## Ag5CsTe3 (space group #136)
DFT (PBEsol) results
a-axis lattice constant: 14.481 Å
cell length c: 4.499 Å
measured: a = 14.67, c = 4.6 Å

## HgYCsSe3 (space group #63), r2SCAN+rVV10 optimized structure
HISS results
theoretical min. direct gap: 2.72 eV
measured: band gap 2.54 eV (single crystal, (001) face, single-crystal optical absorption)

## Heusler GaVCo2
BEEF-vdW results
mean atomic volume: 12.1 Å³/atom
measured: volume 12.08 Å³/atom (diffraction)

## AlAs
RPBE results
NAC-corrected ω_max at Γ: 376 cm^-1
ν_LO(Γ): 376 cm^-1
measured: zone-centre LO phonon 404 cm⁻¹ (298 K, approximate value, Raman scattering)

## pyrite-type MnTe2
DFT (PBE) results
mean atomic volume: 24.2 Å³/atom
measured: volume 27.89 Å³/atom (diffraction)

## Ag3CuS2 (space group I41/amd), on the r2SCAN structure
PBEsol with ACBN0's U's results
theoretical VBM–CBM gap: 0.49 eV
measured: band gap 1.05 eV (tetragonal, 298 K, direct, approximate value)

## ZnErCsTe3 (space group #63)
BEEF-vdW results
formation enthalpy: -1.11 eV per atom

## NdScO3 (space group Pnma)
r²SCAN+D4 results
formation enthalpy: -3.85 eV per atom

## NaMnF3 (space group Pnma)
r²SCAN+D4 results
second-order elastic constant C33: 96.1 GPa
second-order elastic constant C44: 21.6 GPa
second-order elastic constant C66: 28.0 GPa

## SnCd2O4 (space group #55)
DFT (PBE) results
a-axis lattice constant: 5.646 Å
unit-cell parameter b: 10.109 Å
cell length c: 3.241 Å
measured: a = 5.546, b = 9.888, c = 3.193 Å (diffraction, on the paper's own axes)

## alpha-Dy2S3
rev-vdW-DF2 results
formation enthalpy: -2.21 eV per atom

## karrooite (Ti2MgO5) (space group #63)
DFT (PBE) results
formation enthalpy: -3.00 eV per atom
measured: formation enthalpy -2509 kJ/mol (298 K, NIST-JANAF thermochemical tables)

## tetragonal Na3SbS4 (space group #114)
DFT (PBEsol) results
theoretical min. direct gap: 1.85 eV

## C15 LuFe2 (space group Fd-3m)
rVV10 results
a-axis lattice constant: 7.148 Å
measured: a = 7.217 Å

## CaNb2O6 (space group Pbcn)
RPBE results
optical dielectric constant: 4.52

## CsCl-type CsI
DFT (PBEsol) results
static dielectric constant: 7.8
measured: static permittivity 6.31